Simulation summary

DFT-PBEsol run on CuGa4MnSe8 [R3m], +3% biaxial strain in the (0001) plane finished: magnetic moment = 0.26 μB/atom
DFT-PBEsol run on Al5Cr2V2 [Immm], (001) in-plane biaxial strain of +2%, no out-of-plane cell relaxation finished: average nearest-neighbor distance ⟨d_NN⟩ = 2.597 Å, longest center-to-vertex distance in the V coordination polyhedron = 2.939 Å
DFT-PBEsol run on Co2WSi2 [I4/mmm] (remark: without LO-TO splitting) finished: ω_max(Γ) = 585 cm^-1
PET-OMAD-S (machine-learned potential) run on CV3 [Cmcm] finished: bulk modulus K = 241 GPa
DFT-HSE06 run on Hg3In2Mg3TlY3 [Imm2], [010], [001] shear strain component = +0.75% finished: calculated band-gap energy = 0.00 eV
B3LYP run on InO6SbSc2 [R3], constrained to the Sc2BiSbO6 lattice finished: calculated band-gap energy = 3.13 eV
DFT-r2SCAN run on Pt5Rh3 [I-4m2] finished: lattice constant a = 3.889 Å, lattice constant c = 15.60 Å, ρ_calc = 18.07 g/cc, average nearest-neighbor distance ⟨d_NN⟩ = 2.734 Å
CHGNet 0.3.0 (machine-learned potential) run on AlB4Ti [P6/mmm] finished: average volume per atom = 8.5 Å³ per atom
DFT-PBEsol run on CuFe2Zr3 [Cmmm], biaxially strained by +2% in the (001) plane finished: average volume per atom = 16.1 Å³ per atom
DFT-r2SCAN run on BaTiAs2O8 [P-3] (remark: doubtful) finished: hole effective mass (harmonic mean over directions) = 1.929 m0
MACE-MPA-0 (machine-learned potential) run on Hg3Mg3Se2Te4 [P3m1] finished: elastic stiffness constant C44 = 11.54 GPa, ν_H = 0.334, isotropic aggregate V_P = 3.050 km s⁻¹, polycrystalline shear wave velocity = 1.523 km s⁻¹, θ_D from the mean sound velocity = 158.0 K
DFT (LDA) run on L10 FeNi [P4/mmm], [100], [001] shear strain component = +2.25% finished: magnetic moment = 1.53 μB/atom; vs measured: unstrained FeNi (alloy, Fm-3m): saturation moment per atom = 1.64 μB (magnetic induction)
DFT-HSE06 run on kesterite Cu2ZnSnSe4 [I-4] finished: calculated smallest direct gap = 0.901 eV; vs measured: band gap = 1.0 eV
SCAN+rVV10 run on KNiSbBr2Cl4 [C2] finished: magnetic moment = 0.22 μB/atom
rev-vdW-DF2 run on Nb2MoS2Se4 [P3m1], +2.4% uniaxial strain along [11-20] finished: average volume per atom = 21.4 Å³ per atom
DFT-PBEsol run on AsNdPRu2 [I4mm], constrained to the LaRu2AsP lattice finished: max. atomic spin moment m_s = 3.345 μ_B
DFT-PBEsol run on Li2MgSe4Si [I-42m] finished: electron band mass = 0.23 m0
SevenNet-l3i5 (machine-learned potential) run on AuGaSr [Pnma] finished: average volume per atom = 24.5 Å³ per atom
r2SCAN+D3(BJ) run on Cu2Rh7Sr3 [R-3m], at p = 2.5 GPa finished: average DOS within approximately ±0.4 eV of the Fermi level = 1.016 states/eV per atom
MACE-MPA-0 (machine-learned potential) run on C6Cu3FeN6 [P-31m] finished: lowest optical phonon frequency at Γ (imaginary shown as negative) = 59.16 cm^-1
SevenNet-0 (machine-learned potential) run on NbFe2Si [Fm-3m] (remark: without LO-TO splitting) finished: ω_max(Γ) = 268 cm^-1
DFT (LDA) run on IrPd3Y2 [R-3m], at p = 8 GPa finished: average DOS within approximately ±0.2 eV of the Fermi level = 0.749 states/eV per atom
PET-OMat-S (machine-learned potential) run on HfZrNbN2 [R3m] finished: lowest optical phonon frequency at Γ (imaginary shown as negative) = 88.42 cm^-1
SevenNet-l3i5 (machine-learned potential) run on PdZn [Pmmn] finished: bulk modulus K = 111 GPa
DFT-PBEsol run on Ir2Ni [P-3m1] finished: average volume per atom = 13.0 Å³ per atom
DFT-HSE06 run on O6V3Zr [R-3], constrained to the ZrNb3O6 lattice (remark: doubtful: the cells may be in different spin or electronic states, so their differences needn't come from the stated change) finished: calculated band-gap energy = 2.21 eV
SCAN run on Pd8Rh [I4/mmm], biaxially strained by +0.75% in the (001) plane finished: calculated band-gap energy = 0.00 eV
PET-OMAD-S (machine-learned potential) run on IMgSbSe2 [C2/m] finished: average volume per atom = 26.8 Å³ per atom
DFT-PBEsol run on CaO4Ru [I41/amd] finished: magnetic moment = 0.00 μB/atom
DFT-PBEsol run on Al3SSe3 [R-3m] finished: average volume per atom = 20.4 Å³ per atom
vdW-DF-cx run on Ga7P6Sb [R3m] (remark: doubtful: it includes the strain energy of another functional's geometry) finished: E_form = -0.30 eV per atom
DFT (LDA) run on AlInSi2Te6 [P312] finished: average volume per atom = 28.5 Å³ per atom